Calculations on monoclinic ordered W₀.₂₅Mo₀.₇₅ (P2/m) (uniaxial strain ε = +0.75% along [001]) with EAM (force field) yield a cell volume per atom of 15.8 Å3/atom.
With DFT (PBEsol), we obtain for Cs4RbKSb2 (P-62m) a cell volume per atom of 49.7 Å3/atom.
With CHGNet 0.3.0+D3(BJ) (machine-learned potential), we obtain for monoclinic C₄H₅ClN₂O₄ (P2₁/c) a cell volume per atom of 10.0 Å3/atom. Experimentally, it has a volume of 10.63 Å³/atom (294 K, diffraction).
With PET-OMat-S (machine-learned potential), we obtain for monoclinic SnCs₂BrCl₃I₂ (Cm) a cell volume per atom of 41.1 Å3/atom.
Calculations on Ge2SeTe (Cm) (-1.5% biaxial strain in the (001) plane) with hybrid DFT (HSE06) yield a cell volume per atom of 25.0 Å3/atom.
Calculations on NbAu2 (P6/mmm) (+3% biaxial strain in the (0001) plane) with DFT (r2SCAN) yield a cell volume per atom of 18.1 Å3/atom. Experimentally, unstrained NbAu2 (P6/mmm) has a volume of 16.69 Å³/atom (diffraction).
With DFT (r2SCAN), we obtain for Hf4GaC3 (P63/mmc) a cell volume per atom of 14.3 Å3/atom.
With DFT (PBEsol), we obtain for Zr3Pt2NiGe3 (P3m1) a cell volume per atom of 18.3 Å3/atom.
With vdW-DF3-opt2, we obtain for C4H6I2N2Zn (Cmcm) (at 8 GPa) a cell volume per atom of 12.1 Å3/atom. As measured, C4H6I2N2Zn (Cmcm) at ambient pressure has a volume of 17.37 Å³/atom (220 K, diffraction).
With DFT (PBEsol), we obtain for tetragonal AlGa₂Fe₅ (I4/mmm) (ferromagnetic) a cell volume per atom of 11.5 Å3/atom.
With OFR2, we obtain for monoclinic SnHgAg₂STe₃ (Cm) (ε_biax = +0.8% in the (010) plane) a cell volume per atom of 30.7 Å3/atom.
Calculations on In2AlNAs2 (P-3m1) with WC yield a cell volume per atom of 17.7 Å3/atom.
With r2SCAN+rVV10, we obtain for V5MoRu4 (P4/mmm) a cell volume per atom of 13.4 Å3/atom.
Calculations on tetragonal HgSnSe₂ (P4/mmm) with PET-OMAD-S (machine-learned potential) yield a cell volume per atom of 24.2 Å3/atom.
Calculations on orthorhombic TaNb₂VSi₄ (Pmmm) (at 12 GPa) with PET-MAD-S 1.6 (machine-learned potential) yield a cell volume per atom of 13.9 Å3/atom.
With hybrid DFT (HSE06), we obtain for rhombohedral Mn₃CdSe₂Te₂ (R3m) (at 0.5 GPa) (remark: not the ground state) a cell volume per atom of 29.9 Å3/atom.
With hybrid DFT (HSE06), we obtain for tetragonal GaCd₂CuS₄ (I-42m) (uniaxial strain ε = -0.5% along [001]) a cell volume per atom of 22.1 Å3/atom.
Calculations on monoclinic Cu₂SiS₃ (Cc) (ε_biax = -1.5% in the (001) plane) with DFT (PBEsol) yield a cell volume per atom of 16.7 Å3/atom.
Calculations on monoclinic Bi₂Te₃O₁₀ (C2/c) with MACE-MPA-0 (machine-learned potential) (remark: doubtful: it relaxed to a cell whose proportions differ from the given one's by over 8%) yield a cell volume per atom of 17.6 Å3/atom.
Calculations on antifluorite OsK₂Br₆ (uniaxial strain ε = -2% along [111]) with DFT (PBEsol) yield a cell volume per atom of 29.2 Å3/atom. In the lab, unstrained OsK2Br6 (Fm-3m) shows a volume of 30.35 Å³/atom (diffraction).
Calculations on monoclinic MoSc₃N₄ (P2/c) with DFT (r2SCAN) yield a cell volume per atom of 10.9 Å3/atom.
With DFT (r2SCAN), we obtain for triclinic NiMo₂W₂ (P1) (ε_biax = +1.5% in the (001) plane) a cell volume per atom of 15.1 Å3/atom.
With DFT (PBEsol), we obtain for cubic SrPbAsSbO₆ (F-43m) a cell volume per atom of 13.3 Å3/atom.
With vdW-DF-cx, we obtain for monoclinic TiWS₄ (Cm) a cell volume per atom of 18.0 Å3/atom.